CdZrO3 (space group Pm-3m) by r²SCAN => cell volume per atom 13.8 A^3/atom
Ni$_3$B (space group No. 62), uniaxial strain ε = +1.2% along [010] by GGA-PBEsol => cell volume per atom 9.1 A^3/atom; vs experimental value: unstrained Ni3B (Pnma): volume 9.48 Å³/atom (293 K, diffraction)
Sn$_5$SiGe$_6$ (space group No. 156), under biaxial strain of +3% in the (11$\bar{2}$0) plane by GFN1-xTB (tight binding) => cell volume per atom 28.5 A^3/atom
Cs$_2$SiF$_6$ (space group No. 225) by r²SCAN => cell volume per atom 19.4 A^3/atom; vs experimental value: volume 19.52 Å³/atom (diffraction)